{"compound": "CuAl2O4", "space_group": "P-42m", "experiment": "CuAl2O4 (Fd-3m): volume 9.40 Å³/atom (diffraction)", "method": "MS-PBEl", "atomic volume [Å3/atom]": 12.0}
{"compound": "NaO12Sr4Ta3", "space_group": "Im-3m", "method": "DFT (PBEsol)", "formation energy from the elements [eV/atom]": -2.93}
{"compound": "OII-HfO2", "system": "biaxial ε∥ = +1.5%, (001) plane", "method": "DFT (PBEsol)", "electron band mass [m₀]": 0.82}
{"compound": "Co2HfNiSi5", "space_group": "P3m1", "method": "MACE-MPA-0 (machine-learned potential)", "formation energy from the elements [eV/atom]": -0.47}
{"compound": "TiRh4Al5", "space_group": "P4/mmm", "system": "-0.75% biaxial strain in the (001) plane", "method": "SCAN", "N(E) within ~0.2 eV of EF [states/eV per atom]": 0.316}
{"compound": "Ga3InS4", "space_group": "R3m", "method": "r²SCAN+D4", "remark": "doubtful: it includes the strain energy of another functional's geometry", "formation energy from the elements [eV/atom]": -0.77}
{"compound": "Pd3Ag2", "space_group": "P4/mmm", "system": "-1% biaxial strain in the (001) plane", "method": "HSEsol", "N(E) within ~0.2 eV of EF [states/eV per atom]": 0.427, "strain energy per atom [meV/atom]": 1.580, "average in-plane stress (σxx + σyy)/2 (tensile > 0) [GPa]": -1.907}
{"compound": "C12H4N4S3", "space_group": "Pna21", "method": "r²SCAN+D3(BJ)", "lowest zone-center optical phonon frequency (negative if imaginary) [cm⁻¹]": 21.46}